Computed values

According to RPBE, NiAs-type CuSn in P6_3/mmc has a lattice parameter a of 4.240 angstrom and a c lattice constant of 5.140 angstrom. Experiment gives CuSn (P63/mmc) a = 4.198, c = 5.096 Å (NiAs type).
According to LDA, zinc blende GaN with Dy on 33.3% of the cation sites (stress-free, one quasi-random Ga32Dy16N48 cell) (remark: not checked against measurements) has a lattice parameter a of 4.693 angstrom.
At the r2SCAN+rVV10 level, wurtzite-type ZnO with strontium substituted on 33.3% of the cation sites (stress-free, Zn32Sr16O48 SQS supercell, one configuration) (remark: not checked against measurements) shows a lattice parameter a of 3.456 angstrom and a c-axis lattice constant of 5.414 angstrom.
According to r²SCAN, zb-GaN:Mg,Nb with Mg on 16.7% and Nb on 8.33% of cation sites (stress-free, Ga36Mg8Nb4N48 SQS supercell, one configuration) (remark: not checked against measurements) has a lattice parameter a of 4.565 angstrom.
At the r²SCAN level, wurtzite Al0.75Sc0.25N with Ga on 50% of the cation sites (stress-free, one quasi-random Ga24Sc12Al12N48 cell) shows a lattice parameter a of 3.254 angstrom and a c-axis lattice constant of 5.152 angstrom.
According to PBEsol, zinc blende Al0.75Sc0.25N with Mg on 4.17% of the cation sites and O on 4.17% of the anion sites (stress-free, one quasi-random Al34Sc12Mg2N46O2 cell) (remark: not checked against measurements) has a lattice parameter a of 4.504 angstrom.
At the PBEsol level, cubic zinc-blende GaN with Ti substituted on 12.5% of the cation sites and 4.17% of the cation sites left vacant for charge compensation (stress-free, Ga40Ti6N48 SQS supercell, one configuration) (remark: not checked against measurements) shows a lattice parameter a of 4.511 angstrom.
According to r2SCAN+rVV10, wurtzite AlN with 25% Mg and 12.5% Ta on the cation sublattice (stress-free, Al30Mg12Ta6N48 SQS supercell, one configuration) (remark: not checked against measurements) has a lattice parameter a of 3.218 angstrom and a c-axis lattice constant of 5.051 angstrom.
According to PBEsol, polar orthorhombic ZrO2 (space group 29) with cation-site Co at 3.12% and compensating O vacancies on 1.56% of the O sublattice (stress-free, Zr31CoO63 SQS supercell, one configuration) (remark: not checked against measurements) has a lattice parameter a of 5.249 angstrom, a b-axis lattice constant of 5.047 angstrom and a c-axis lattice constant of 5.079 angstrom.
At the r²SCAN level, Zr2Au in I4/mmm (remark: the lattice has imaginary phonons at 295 K in one or more functionals) shows a lattice parameter a of 3.296 angstrom and a c lattice constant of 11.676 angstrom. Experiment gives Zr2Au (I4/mmm) a = 3.272, c = 11.5 Å (diffraction).
According to PBEsol, Hf2Pd in I4/mmm has a lattice parameter a of 3.256 angstrom and a c lattice constant of 10.655 angstrom. Experimentally, it has a = 3.251, c = 11.061 Å (X-ray powder diffraction).
At the PBEsol level, GaN with dual cation substitution by Zn (25%) and Si (25%) in the layered-hexagonal (h-BN-type) phase, layers held planar (stress-free, Ga24Zn12Si12N48 SQS supercell, one configuration) (remark: not checked against measurements) shows a lattice parameter a of 3.264 angstrom and a c-axis lattice constant of 4.634 angstrom.